Simulation summary

Q: What does r²SCAN+D4 give for Bi₂Te₃ (R-3m)?
A: The calculated smallest direct gap is 0.737 eV.
When Bi2Te3 (R-3m) is measured, the smallest direct gap is 0.18 eV.

Task: estimate the r²SCAN+rVV10 result for a 2D sheet of GeBiSbSe₄ (R3m) (1-layer).
Answer: calculated smallest direct gap 0.537 eV

Q: What does PBE+D3(BJ) give for AlCl3 (C2/m)?
A: The calculated smallest direct gap is 5.156 eV.

Task: estimate the HSE06 hybrid DFT result for the GeSi₅(100) surface (Imm2) (H-terminated 7.8 Å slab).
Answer: calculated smallest direct gap 1.923 eV

Task: estimate the HSE06 hybrid DFT result for the zinc blende SiGe(110) surface (H-terminated 6.0 Å slab).
Answer: calculated smallest direct gap 2.290 eV

Q: What does HSE06@PBE give for SnPb₃O₄ (Pmm2)?
A: The calculated smallest direct gap is 2.881 eV.

Q: What does PBE0@PBE give for SnGeSe₂ (P2₁/m)?
A: The calculated smallest direct gap is 1.893 eV.

Q: What does HSE06@PBE give for the zinc blende GaN(110) surface (film thickness 9.7 Å)?
A: The calculated smallest direct gap is 2.632 eV.
Measurements on bulk GaN (zinc blende, F-43m) find a band gap of 3.28 eV (direct).

Q: What does PBE0@PBE give for the (0001) surface of α-quartz GeO2 (P3221) (9.5 Å film)?
A: The calculated smallest direct gap is 6.313 eV.
As measured, bulk GeO2 (hexagonal, quartz type, P3121) has a band gap of 6.6 eV.

Task: estimate the PBE+D3(BJ) result for a 2D sheet of 3R-WS₂ (R3m) (3 ML).
Answer: calculated smallest direct gap 1.762 eV
When bulk WS2 (3R, R3m) is measured, the smallest direct gap is 2.06 eV (77 K, A exciton transition energy, exciton binding not added).

Task: estimate the PBE0@PBE result for a sheet of Sn2S3Se (Cm) (1 layer).
Answer: calculated smallest direct gap 2.595 eV

Task: estimate the HSE06 hybrid DFT result for a (111)-oriented surface of cuprite (Cu₂O) (film thickness 7.5 Å).
Answer: calculated smallest direct gap 1.915 eV
Experiment gives bulk Cu2O (cuprite, Pn-3m) a band gap of 2.17 eV (single crystal, 1.2 K, optical absorption).

Q: What does HSE06 hybrid DFT give for the HgCdSTe(11-20) surface (P3m1) (film thickness 8.7 Å)?
A: The calculated smallest direct gap is 1.995 eV.

Q: What does HSEsol give for GeSb₂Te₄ (R3m) (remark: doubtful: the step to a band edge, which was taken from another method's bands, may not hold here)?
A: The calculated smallest direct gap is 0.428 eV.

Task: estimate the HSE06@PBE result for the (11-20) surface of Ga2AlP2As (P3m1) (7.8 Å film).
Answer: calculated smallest direct gap 2.175 eV

Task: estimate the DFT (PBEsol) result for the α-YbH₂(110) surface (film thickness 8.9 Å) (remark: 4f levels left out).
Answer: calculated smallest direct gap 2.897 eV